{"formula": "Te2GeO6(010)", "sg": "P2_1/c, No. 14", "case": "10.3 Å thick film", "xc": "PBE+D3", "CBM depth below vacuum [eV]": 4.1}
{"formula": "BaZrAl4Si2Ge2", "sg": "P2/m, No. 10", "xc": "MACE-MPA-0 (machine-learned potential)", "Voigt–Reuss–Hill shear modulus [GPa]": 30.66, "E_VRH [GPa]": 80.02, "largest normal-mode wavenumber at the simulation cell's Brillouin-zone center [cm^-1]": 379.2, "enthalpy of mixing ΔH_mix from the P2/m end members BaZrAl4Ge4 and BaZrAl4Si4 [meV per atom]": 13.25, "isotropic Poisson ratio (VRH)": 0.305, "aggregate compressional wave velocity VP [km s⁻¹]": 5.123}
{"formula": "R8 germanium(11-20)", "sg": "R-3, No. 148", "case": "H-terminated 7.4 Å slab", "xc": "PBE", "remark": "doubtful: it includes the strain energy of another functional's geometry", "surface energy referenced to the bulk and molecular H2 [J m⁻²]": 0.300}
{"formula": "Pt3Al", "sg": "P4/mbm", "case": "Zn substituting for Pt (site 1 of 3), 4.17% Zn", "xc": "r2SCAN", "a-axis length [Å]": 5.454, "lattice constant c [Å]": 7.919, "ΔV_atom/V_atom [%]": -0.296}
{"formula": "2H-tantalum disulfide", "case": "2D form, 1L", "xc": "PBE+D3(BJ)", "enthalpy of formation [eV atom⁻¹]": -1.1}
{"formula": "Tl2WCl6(110)", "sg": "Fm-3m, No. 225", "case": "10.7 Å thick film", "xc": "PBE", "E_vac − EF [eV]": 4.6}
{"formula": "ThPd2Si2(100)", "sg": "I4/mmm, No. 139", "case": "6.3 Å thick film", "xc": "r2SCAN", "E_vac − EF [eV]": 4.1}
{"formula": "AgTiGe", "case": "(10-10)-cut slab, roughly 12 angstroms thick, using the ordered phase's crystallographic axes, outermost silver atoms replaced by thallium", "xc": "PBE", "DOS near EF (about ±0.2 eV) [states/eV per atom]": 0.890, "DOS spin polarization near EF [%]": -1.08, "maximum site-projected spin moment [Bohr magnetons]": 0.082}
{"formula": "ordered Sc0.5In0.5N", "sg": "Pmm2, No. 25", "case": "point defect Vac_In[0] (site 3 of 3), 24-atom cell, μi = μi(pure element)", "xc": "WC", "remark": "doubtful: it includes the strain energy of another functional's geometry", "ΔEf [eV]": 4.7}
{"formula": "ordered Zr0.25Ti0.75N(010)", "sg": "C2/m, No. 12", "case": "7.7 Å thick film", "xc": "LDA", "E_vac − EF [eV]": 3.4}
{"formula": "ScZrCu2", "sg": "P4/mmm, No. 123", "case": "point defect Vac_Zr[0], 32-atom supercell", "xc": "PBEsol", "mean outward displacement of first-shell atoms from the defect site [Å]": -0.013, "largest displacement of a host atom [Å]": 0.170}
{"formula": "ordered RbAl0.25Ga0.75O2", "sg": "P-4m2, No. 115", "xc": "PBEsol", "me* [mₑ]": 0.34}
{"formula": "FeNi2O4", "sg": "Fd-3m, No. 227", "xc": "PBE", "remark": "doubtful", "DOS near EF (about ±0.4 eV) [states/eV per atom]": 0.814}
{"formula": "Si3GeSn2(100)", "sg": "Imm2, No. 44", "case": "H-terminated 8.2 Å slab", "xc": "PBE", "remark": "doubtful: it includes the strain energy of another functional's geometry", "surface energy referenced to the bulk and molecular H2 [J m⁻²]": 0.064}
{"formula": "delafossite CuInO2", "sg": "R-3m", "case": "(10-10) surface, 5.8 Å film", "xc": "PBE+D3(BJ)", "E_vac − EF [eV]": 5.4}
{"formula": "ScIn3O6", "sg": "R3, No. 146", "case": "point defect Hg_In (site 2 of 3), 1 out of 12", "xc": "PBEsol", "theoretical widest DOS gap near the Fermi level EF [eV]": 1.448, "theoretical energy of the lowest unoccupied state relative to the highest occupied state [eV]": 0.000}
{"formula": "MgGeO3 (magnesium metagermanate)", "sg": "R32, No. 155", "xc": "LDA", "theoretical band gap [eV]": 3.0, "experiment": "MgGeO3 (Pbca): optical gap = 5.68 eV (polycrystal, 295 K, diffuse reflectance)"}
{"formula": "ordered W0.5Mo0.5S1.75Se0.25", "sg": "Pm, No. 6", "case": "2D form, 1L", "xc": "LDA", "remark": "doubtful", "ionization energy [eV]": 5.9}
{"formula": "ordered In0.75Ga0.25P", "sg": "R3m, No. 160", "case": "point defect Cd_In (site 1 of 3), 1 out of 12", "xc": "PBEsol", "theoretical widest DOS gap near the Fermi level EF [eV]": 0.380, "theoretical energy of the lowest unoccupied state relative to the highest occupied state [eV]": 0.000, "experiment": "In0.75Ga0.25P (P63mc): band gap = 1.6 eV (nanostructure, 10 K, photoluminescence assigned to band-to-band emission)"}
{"formula": "rutile zinc fluoride(001)", "sg": "P4_2/mnm, No. 136", "case": "6.3 Å thick film", "xc": "PBE", "surface energy σ [J m⁻²]": 0.5}
{"formula": "Te", "sg": "P3121", "case": "(0001) surface, 8.0 Å film", "xc": "r2SCAN", "mean distance to the closest neighbouring atom [Å]": 2.657, "z_max − z_min of the slab's atomic positions [Å]": 5.167, "shortest nearest-neighbor distance [Å]": 2.657}
{"formula": "LiAlO2 (lithium aluminate)", "sg": "P4_12_12, No. 92", "case": "(001) face, 6.3 Å thick film", "xc": "rigid-ion Morse (force field)", "surface energy σ [J m⁻²]": 2.0}
{"formula": "Fe3Ni20B6", "sg": "Fm-3m, No. 225", "case": "point defect Pt_Ni (3-fold site), 1 out of 20", "xc": "PBE", "total spin magnetic moment of the cell [Bohr magnetons]": 12.63, "maximum site-projected spin moment [Bohr magnetons]": 3.143}
{"formula": "In3AlGa2Se6", "case": "2D form", "xc": "PBEsol", "mean distance to the closest neighbouring atom [Å]": 2.512, "thickness t measured between outermost atomic centres [Å]": 5.288, "a-axis length [Å]": 3.857, "unit cell dimension b [Å]": 20.09, "average distance from Ga to its 4 nearest neighbors [Å]": 2.480, "average distance from Al to its 4 nearest neighbors [Å]": 2.502}
{"formula": "WRuO4(010)", "sg": "Cmmm, No. 65", "case": "13.7 Å thick film", "xc": "PBEsol", "DOS near EF (about ±0.2 eV) [states/eV per atom]": 0.464}
{"formula": "TiMoS2Se2", "sg": "P3m1, No. 156", "xc": "rev-vdW-DF2", "DOS near EF (about ±0.4 eV) [states/eV per atom]": 0.269}
{"formula": "ScPO4 (scandium phosphate)", "sg": "I-4, No. 82", "case": "(100) face, 14.3 Å thick film", "xc": "PBE", "ionization energy [eV]": 6.8}
{"formula": "PbGe(11-20)", "sg": "P3m1, No. 156", "case": "5.8 Å thick film", "xc": "PBEsol", "DOS near EF (about ±0.2 eV) [states/eV per atom]": 0.269}
{"formula": "Pb3S2Se(10-10)", "sg": "P-3m1, No. 164", "case": "3.7 Å thick film", "xc": "HSE03", "ionization energy [eV]": 4.6}
{"formula": "CdNiSe2(11-20)", "sg": "R3m, No. 160", "case": "6.1 Å thick film", "xc": "r2SCAN", "remark": "doubtful: it includes the strain energy of another functional's geometry", "surface energy σ [J m⁻²]": 0.4}
{"formula": "ordered Sn0.25Ge0.75", "sg": "P3m1, No. 156", "xc": "PBEsol", "theoretical density [g/cm^3]": 5.440, "mean distance to the closest neighbouring atom [Å]": 2.514, "a-axis length [Å]": 4.155, "lattice constant c [Å]": 6.873, "average distance from Ge to its 4 nearest neighbors [Å]": 2.541}
{"formula": "InS (indium monosulfide)", "case": "point defect Ge_In in a sheet, 5.56% Ge doping", "xc": "HSE06", "CBM depth below vacuum [eV]": 4.3}